DFT results

* CuAlOSe (P4/nmm): HSE06 computed band gap 0.00 eV
* Nb6V (R-3), (0001) biaxial strain, ε = -0.75%: PBEsol density of states within about 0.2 eV of the Fermi level 1.472 states/eV per atom, energy relative to the unstrained cell 1.139 meV/atom, mean in-plane stress, positive in tension -1.252 GPa
* Ga4Al2PSb5 (P3m1), +2.25% uniaxial strain along [1-100]: MS2 (remark: doubtful: the gap is so narrow that the bands may be crossed or inverted) computed smallest direct gap 0.028 eV
* CHN5O3 (Cc): rVV10 (remark: doubtful) hole mass (harmonic mean over directions) 4.348 m_e
* NaAgI6 (P-1), +0.75% biaxial strain in the (001) plane: LC-ωPBE (remark: doubtful: it relaxed to a cell whose proportions differ from the given one's by over 8%) computed band gap 5.43 eV
* O6SbYZn2 (R3): PBEsol computed smallest direct gap 2.312 eV
* pre-perovskite lead titanate (I4/m), -1.2% [001] uniaxial strain: PBEsol volume 14.5 Å³/atom [expt.: unstrained PbTiO3 (I4/m): volume 14.65 Å³/atom (293 K, diffraction)]
* C3H5N9 (P-1), (001) biaxial strain, ε = +2%: rVV10 energy relative to the unstrained cell 1.052 meV/atom, mean in-plane stress, positive in tension 0.830 GPa
* Co2Ta (I4/mmm): r2SCAN magnetic moment 0.97 μB/atom
* zinc-blende CdS (F-43m), +2.25% shear strain between [110] and [001]: HSE06 mean distance to the nearest neighbour 2.545 Å, shortest distance from Cd to its first shell of neighbours 2.545 Å, longest distance from Cd to its first shell of neighbours 2.553 Å
* Ge4Si5C3 (Cm): MS2 density of states within about 0.4 eV of the Fermi level 0.254 states/eV per atom
* BiC2LiZr4 (P-6m2): SOGGA reflectance at 589 nm 45.97 %, refractive index at 589 nm 2.392, extinction coefficient at 589 nm 2.491, refractive index at 193 nm 1.568, extinction coefficient at 193 nm 2.120